Simulation summary

| compound | space group | system | theory | atomic volume [Å³ per atom] | expt. |
|---|---|---|---|---|---|
| Al₂RuCo | P4/mmm | 1 + 1 superlattice | PET-OMat-S (machine-learned potential) | 12.7 | - |
| AgLi | P4/mmm | - | PBEsol | 15.0 | AgLi (Pm-3m): volume = 15.90 Å³/atom (diffraction) |
| lithia | Fm3̄m | -3% biaxial strain in the (001) plane | PET-OMAD-S (machine-learned potential) | 7.6 | unstrained Li2O (Fm-3m): volume = 8.22 Å³/atom (diffraction) |
| face-centered cubic elemental rubidium | - | - | PET-OMat-S (machine-learned potential) | 91.4 | Rb (Im-3m): volume = 88.14 Å³/atom (77 K, diffraction) |